Calculated properties

compound & space group & functional & result & expt. \\
\hline
MnMg3O4 & R-3m, no. 166 & r²SCAN+U & density 4.10 g/cm³; energy above competing phases 13 meV/atom & - \\
InMg2LiTe4 & I-4, no. 82 & HSEsol & formation energy -0.87 eV/atom & - \\
Rb3NiO6 & C2, no. 5 & r²SCAN+U & density 2.95 g/cm³; energy above competing phases 59 meV/atom & - \\
K6BiH2Br & Pmn21 & HSE & calculated least direct gap 1.92 eV & - \\
LuKS2 & R-3m, no. 166 & HSE & calculated least direct gap 4.21 eV & - \\
ZnCdK4S4 & I-4, no. 82 & HSE & calculated band gap 3.21 eV & - \\
Al5IrOsRe3 & P4mm, no. 99 & r²SCAN & formation energy -0.47 eV/atom & - \\
HgLuTlSe3 & P-1, no. 2 & rev-vdW-DF2 & energy above competing phases 23 meV/atom & - \\
LiTh2Co3 & P63/mmc & r²SCAN & calculated band gap 0.00 eV & - \\
FeMnNiF6 & P312, no. 149 & r²SCAN+U & formation energy -2.55 eV/atom & - \\
CoLiO2 & Pna21, no. 33 & r²SCAN+U & volume 10.8 Å³/atom & CoLiO2 (R-3m): volume = 8.06 Å³/atom (diffraction) \\
Mn6O7 & P-1 & r²SCAN & largest atomic moment 4.05 μB; magnetisation 0.00 T; lead of parallel spins over the best other order -69 meV per magnetic atom & - \\
WO2Cl2 & Cc, no. 9 & r²SCAN+rVV10 & formation energy -1.81 eV/atom & WO2Cl2 (Immm): formation enthalpy = -780.3 kJ/mol (298.15 K) \\
Pb2MgF6 & P3m1 & HSE & calculated band gap 6.17 eV & - \\
HgAgSbTe3 & Cc, no. 9 & r²SCAN+rVV10 & magnetic moment 0.00 μB/atom & - \\
CoNb2B2H & P4/mbm, no. 127 & r²SCAN & formation energy -0.55 eV/atom & - \\